{"formula": "BeHg₃SeTe₃", "sg": "Pmm2, orthorhombic", "xc": "ωB97X", "calculated direct band gap [eV]": 4.487}
{"formula": "CaAgAs", "sg": "P63mc", "case": "on the lattice of CaAgSb", "xc": "hybrid DFT (HSE06)", "calculated direct band gap [eV]": 0.255}
{"formula": "ordered In₀.₂₅Al₀.₇₅As", "sg": "P4̄3m, cubic", "case": "+0.8% uniaxial strain along [001]", "xc": "DFT (PBEsol)", "calculated direct band gap [eV]": 1.267}
{"formula": "α-VBiPbO₅", "case": "at 2.5 GPa", "xc": "r2SCANh", "calculated direct band gap [eV]": 3.811}
{"formula": "AlCoRuZr", "sg": "F4̄3m, cubic", "xc": "DFT (r2SCAN)", "remark": "doubtful: the gap is so narrow that the bands may be crossed or inverted", "calculated direct band gap [eV]": 0.062}
{"formula": "Be₂HgCdTe₄", "sg": "P3m1, trigonal", "xc": "GW (G₀W₀@HSE06)", "calculated direct band gap [eV]": 1.625}
{"formula": "Sr2Bi2O7", "sg": "Imma", "case": "+1% biaxial strain in the (010) plane", "xc": "DFT (LDA)", "calculated direct band gap [eV]": 0.615}
{"formula": "Sb₂Se₂Te", "sg": "R3̄m, rhombohedral", "case": "+1.5% shear strain between [11-20] and [0001]", "xc": "rVV10", "remark": "doubtful: the gap is so narrow that the bands may be crossed or inverted", "calculated direct band gap [eV]": 0.128}
{"formula": "SnSr₂O₄", "sg": "P2₁/m, monoclinic", "case": "at 4 GPa", "xc": "SCAN", "calculated direct band gap [eV]": 3.156, "experiment": "SnSr2O4 (Cmce) at ambient pressure: optical gap = 4.6 eV (roughly, at an unstated temperature, by optical absorption)"}
{"formula": "YNaSeTe", "sg": "R3m, rhombohedral", "xc": "DFT (r2SCAN)", "calculated direct band gap [eV]": 2.623}
{"formula": "chalcostibite CuSbS₂", "sg": "Pnma, orthorhombic", "case": "-0.8% uniaxial strain along [010]", "xc": "PBEsol+D3(BJ)", "calculated direct band gap [eV]": 0.825, "experiment": "unstrained CuSbS2 (Pnma): smallest direct gap = 1.6 eV (300 K, optical absorption)"}
{"formula": "LaBaS₂F", "sg": "P4/nmm, tetragonal", "xc": "optB86b-vdW", "calculated direct band gap [eV]": 0.613}
{"formula": "Ga₂In₂PAs₃", "sg": "P3m1, trigonal", "xc": "GW (G₀W₀@r2SCAN)", "calculated direct band gap [eV]": 0.541}
{"formula": "AgLi₂AsS₄", "sg": "I4̄2m, tetragonal", "xc": "hybrid DFT (HSE06)", "calculated direct band gap [eV]": 2.996}
{"formula": "Zn₃HgSeTe₃", "sg": "R3m, rhombohedral", "case": "at 2 GPa", "xc": "GW (G₀W₀@r2SCAN)", "calculated direct band gap [eV]": 0.793}
{"formula": "ordered Mg₀.₆Zn₀.₄Se", "sg": "I4̄m2, tetragonal", "case": "+1% uniaxial strain along [110]", "xc": "hybrid DFT (HSE06)", "calculated direct band gap [eV]": 2.969}